Calculated properties

According to PET-OMat-S (machine-learned potential), AlPd₂Ga in Cmcm, #63 has a lowest optical phonon at the zone centre (negative if imaginary) of 63.66 cm⁻¹. At the BEEF-vdW level, LiIn2AsTe2 in I-4m2 shows an elastic Debye temperature of 179.4 K. At the r²SCAN level, Ta₅Cr in P4/mmm, #123 shows a lowest optical phonon at the zone centre (negative if imaginary) of 40.92 cm⁻¹. In experiments on unstrained CuS (P63/mmc), the volume is 17.04 Å³/atom (diffraction). According to r²SCAN, CuS in P6₃mc, #186 (-1.2% biaxial strain in the (0001) plane) has a volume of 17 Å³/atom. At the PET-MAD-S 1.6+D3(BJ) (machine-learned potential) level, HfSnS4 in I-4 shows an elastic constant C44 of 15.68 GPa, a Poisson's ratio (Hill average) of 0.271, a longitudinal speed of sound in a polycrystal of 2.527 km/s, a transverse speed of sound in a polycrystal of 1.417 km/s and an elastic Debye temperature of 155.5 K. According to r²SCAN, HfTi₂O₆ in P-31m, #162 has a density of 6.236 g/cm³, a mean distance to the nearest neighbour of 1.971 Å, a lattice constant a of 5.011 Å, a lattice constant c of 4.534 Å and a mean distance from the Ti site to its 6 nearest neighbours of 1.955 Å. When unstrained FeGe (P6/mmm) is measured, the ordered moment is 1.6 μB (single crystal, for Fe, 4.2 K, single-crystal neutron diffraction). According to r²SCAN, hexagonal FeGe (-3.6% uniaxial strain along [1-100], other dimensions held) has a density of states within about 0.2 eV of the Fermi level of 0.552 states/eV per atom, a spin polarisation near the Fermi level of -0.62 %, a largest spin moment on one atom of 2.309 μB, an energy relative to the unstrained cell of 16.05 meV/atom and a uniaxial stress, positive in tension of -10.09 GPa. At the r²SCAN level, Cs₄Sn₃PbSb₄ in P3m1, #156 (-1.6% biaxial strain in the (10-10) plane) shows a lowest optical phonon at the zone centre (negative if imaginary) of 31.64 cm⁻¹. According to r²SCAN+SOC, TaNbN₂ in Pmm2, #25 has a volume of 11 Å³/atom. According to MACE-MPA-0 (machine-learned potential), GaTiO in P4/nmm, #129 (remark: without LO-TO splitting) has a highest zone-center phonon frequency of 644 cm-1. According to r²SCAN, K₂NaInF₆ in I4/m, #87 (on the lattice of Rb2NaInF6) (remark: without LO-TO splitting) has a highest zone-center phonon frequency of 497 cm-1. According to PBEsol, MoIr₃ in P6₃/mmc, #194 (-1.2% biaxial strain in the (11-20) plane) has a density of states within about 0.2 eV of the Fermi level of 0.571 states/eV per atom, an energy relative to the unstrained cell of 9.888 meV/atom and a mean in-plane stress, positive in tension of -9.529 GPa.